Computed values

With PET-MAD-S 1.6 (machine-learned potential), we obtain for V4Nb [R-3m] a compression modulus of 138 GPa.
In experiments on CrTe2 (P-3m1), the saturation moment per atom is 0.7 μB (magnetisation). With r2SCAN+rVV10, we obtain for chromium ditelluride [Pa-3] a net magnetization of 1.0 μB/atom.
With GGA-PBEsol, we obtain for L12 PtPd3 a lowest Γ-point phonon frequency excluding acoustic modes (imaginary reported as negative) of 141.9 cm-1, an e-ph coupling constant of 0.376 and a mean free path of electrons at 300 K of 6.847 nm.
With r²SCAN, we obtain for Sr2MnSnO6 [I4/m] an enthalpy of formation of -2.5 eV per atom.
Calculations on HfNb2AlC4 [Pmmm] with r²SCAN yield a cell volume per atom of 11 Å³/atom.
With r²SCAN, we obtain for strontium metasilicate [P212121] (remark: doubtful) a reciprocal of the direction-averaged inverse hole effective mass of 3.999 m_e.
With r²SCAN, we obtain for Li2ZnGeSe4 [I-42m] a lowest Γ-point phonon frequency excluding acoustic modes (imaginary reported as negative) of 73.27 cm-1.
Calculations on LaPdInGa2 [I-4m2] (at the lattice parameters of LaPdHgGa2) with GGA-PBEsol yield a lowest Γ-point phonon frequency excluding acoustic modes (imaginary reported as negative) of 31.60 cm-1.
With GGA-PBEsol, we obtain for Cu2HgSiSSe3 [Cm] a compression modulus of 72 GPa.
With GGA-PBEsol, we obtain for Y3LuAg2O4 [Amm2] an enthalpy of formation of -2.5 eV per atom.
Calculations on SrPdF6 [Fm-3m] ((001)-plane biaxial strain: +1%) with HSEsol yield a calculated smallest direct gap of 4.625 eV, a strain energy per atom of 1.687 meV atom⁻¹ and a mean in-plane stress σ∥ (positive = tensile) of 1.353 GPa.
Calculations on Co4Si [I4/m] (-1.5% [001] uniaxial strain) with GGA-PBEsol (remark: without LO-TO splitting) yield a top zone-centre optical mode of 332 cm-1.
With rev-vdW-DF2, we obtain for CdZn3Se2STe [Cm] an enthalpy of formation of -0.6 eV per atom.
Calculations on SrZn3Al4 [P4/mmm] with PET-MAD-S 1.6 (machine-learned potential) yield a C44 of 54.53 GPa, a νH of 0.231, a vL (polycrystal) of 5.404 km s⁻¹, a transverse wave speed cT in a polycrystalline solid of 3.197 km s⁻¹ and a ΘD (elastic) of 394.3 K.
With HSE06, we obtain for In3Al2AsSb4 [R3m] an enthalpy of formation of -0.3 eV per atom.
With PET-MAD-S 1.6+D3(BJ) (machine-learned potential), we obtain for post-perovskite MgGeO3 [Cmcm] (-1% biaxial strain in the (010) plane) a strain energy per atom of 2.942 meV atom⁻¹ and a mean in-plane stress σ∥ (positive = tensile) of -5.246 GPa.